Q: What does PBEsol give for Ti4MgCd in Cmmm?
A: The frequency of the highest optical mode at Γ in the computed cell is 301.0 cm⁻¹ and the Ti₂Mg–Ti₂Cd mixing energy (I4/mmm endmembers as reference) is -28.12 meV/atom.

Task: estimate the r2SCAN result for K4Na3LiS2Se2 in Fmm2.
Answer: frequency of the highest optical mode at Γ in the computed cell 305.4 cm⁻¹ and K₂Li₂SSe–K₂Na₂SSe mixing energy (P4mm endmembers as reference) 11.72 meV/atom

Task: estimate the PBEsol result for BaCaI₄ in Cmmm.
Answer: frequency of the highest optical mode at Γ in the computed cell 179.6 cm⁻¹

Q: What does r2SCAN give for ScAl₂F₉ in P3̄m1?
A: The frequency of the highest optical mode at Γ in the computed cell is 738.5 cm⁻¹ and the AlF₃–ScF₃ mixing energy (Pm3̄m endmembers as reference) is 5.157 meV/atom.

Q: What does PET-OMat-S+D3(BJ) (machine-learned potential) give for Cs₂PtSTe in Imm2?
A: The frequency of the highest optical mode at Γ in the computed cell is 293.7 cm⁻¹.

Task: estimate the HSE06 result for InSc₂Al₂N₅ in Imm2.
Answer: frequency of the highest optical mode at Γ in the computed cell 728.1 cm⁻¹

Q: What does MACE-MPA-0 (machine-learned potential) give for TiS in Pnma (on the lattice of TiSe)?
A: The frequency of the highest optical mode at Γ in the computed cell is 242.9 cm⁻¹.

Task: estimate the PET-OMAD-S (machine-learned potential) result for SrCaRu₂Si₂ in P4mm.
Answer: frequency of the highest optical mode at Γ in the computed cell 384.3 cm⁻¹

Q: What does r2SCAN+D3(BJ) give for Sc₃BrCl₂I₆ in Cm?
A: The frequency of the highest optical mode at Γ in the computed cell is 429.7 cm⁻¹ and the ScBrI₂–ScClI₂ mixing energy (Cm endmembers as reference) is 0.078 meV/atom.

Q: What does r2SCAN give for Ba₂SrCaS₄ in Cmmm?
A: The frequency of the highest optical mode at Γ in the computed cell is 266.9 cm⁻¹ and the Sr₃CaS₄–Ba₃CaS₄ mixing energy (Cmmm endmembers as reference) is 39.70 meV/atom.

When unstrained RbFeSe2 (C2/c) is measured, the ordered moment is 2.66 μB (powder, for Fe, neutron diffraction).
Q: What does HSE06 give for RbFeSe₂ in C2/c (-0.8% biaxial strain in the (010) plane)?
A: The frequency of the highest optical mode at Γ in the computed cell is 306.7 cm⁻¹, the maximum local spin moment is 3.725 μ_B, the E_strain is 0.531 meV/atom and the average in-plane stress (σxx + σyy)/2 (tensile > 0) is -0.341 GPa.

Task: estimate the PET-OMat-S (machine-learned potential) result for Ca₂Cu₂AsBi in Amm2.
Answer: frequency of the highest optical mode at Γ in the computed cell 215.6 cm⁻¹

Task: estimate the HSE06 result for Mg₄SSe₃ in Amm2.
Answer: frequency of the highest optical mode at Γ in the computed cell 326.1 cm⁻¹

Q: What does r2SCAN give for Fr2KIBr2 in C2/m?
A: The frequency of the highest optical mode at Γ in the computed cell is 125.1 cm⁻¹ and the Fr₂KI₃–Fr₂KBr₃ mixing energy (P3̄m1 endmembers as reference) is 5.711 meV/atom.

Q: What does r2SCAN give for ZnCdTe₂ in P4̄m2?
A: The frequency of the highest optical mode at Γ in the computed cell is 168.1 cm⁻¹ and the CdTe–ZnTe mixing energy (F4̄3m endmembers as reference) is 12.77 meV/atom.

Q: What does r2SCAN give for Cu₄Zn₂Si₂SeS₇ in Pm?
A: The frequency of the highest optical mode at Γ in the computed cell is 506.9 cm⁻¹ and the Cu₂ZnSiS₄–Cu₂ZnSiSe₄ mixing energy (Pmn21 endmembers as reference) is 5.008 meV/atom.

Q: What does r2SCAN give for Ag₂AlBTe₄ in I4̄?
A: The frequency of the highest optical mode at Γ in the computed cell is 483.8 cm⁻¹.

Task: estimate the PBEsol result for BaSrPb₂Sb₂O in Imm2.
Answer: frequency of the highest optical mode at Γ in the computed cell 301.9 cm⁻¹

Task: estimate the MACE-MPA-0 (machine-learned potential) result for ZnSbP in P1.
Answer: frequency of the highest optical mode at Γ in the computed cell 326.8 cm⁻¹

Task: estimate the r2SCAN result for low-cristobalite AlPO₄ in C222₁.
Answer: frequency of the highest optical mode at Γ in the computed cell 1227 cm⁻¹

Task: estimate the r2SCAN result for SrSn₂SbAs in C2/m.
Answer: frequency of the highest optical mode at Γ in the computed cell 174.8 cm⁻¹ and SrSn₂Sb₂–SrSn₂As₂ mixing energy (R3̄m endmembers as reference) 18.24 meV/atom

Q: What does PET-MAD-S 1.6 (machine-learned potential) give for TlIn₄Br₅ in Immm?
A: The frequency of the highest optical mode at Γ in the computed cell is 109.1 cm⁻¹.

Q: What does HSE06 give for Cs₄Ba₃SrBi₄ in I4̄2m?
A: The frequency of the highest optical mode at Γ in the computed cell is 117.4 cm⁻¹ and the CsSrBi–CsBaBi mixing energy (P4/nmm endmembers as reference) is 2.149 meV/atom.

Q: What does LDA give for BiSbS₂O₂ in Cmcm?
A: The frequency of the highest optical mode at Γ in the computed cell is 522.7 cm⁻¹.

Q: What does HSE06 give for RbCrS₂ in R3m?
A: The frequency of the highest optical mode at Γ in the computed cell is 346.0 cm⁻¹ and the maximum local spin moment is 3.053 μ_B.

Task: estimate the HSE06+D3 result for InAlSeS in P3m1.
Answer: frequency of the highest optical mode at Γ in the computed cell 401.4 cm⁻¹

Q: What does EAM (force field) give for Au₃Pd in Fmmm?
A: The frequency of the highest optical mode at Γ in the computed cell is 148.2 cm⁻¹.

Task: estimate the r2SCAN+D3(BJ) result for CsRbKNaS₂ in Pmm2.
Answer: frequency of the highest optical mode at Γ in the computed cell 224.8 cm⁻¹

Q: What does r2SCAN give for LuSc₂InGaN₅ in Imm2?
A: The frequency of the highest optical mode at Γ in the computed cell is 657.4 cm⁻¹.

Q: What does HSE06 give for BaLaCuS2Te in Cmcm?
A: The frequency of the highest optical mode at Γ in the computed cell is 262.9 cm⁻¹.

Task: estimate the r2SCAN result for Hf2ZrGeO8 in I-4.
Answer: frequency of the highest optical mode at Γ in the computed cell 768.5 cm⁻¹ and Zr₃GeO₈–Hf₃GeO₈ mixing energy (I4̄2m endmembers as reference) -0.420 meV/atom

Q: What does r2SCAN give for AlN in F4̄3m?
A: The frequency of the highest optical mode at Γ in the computed cell is 742.5 cm⁻¹.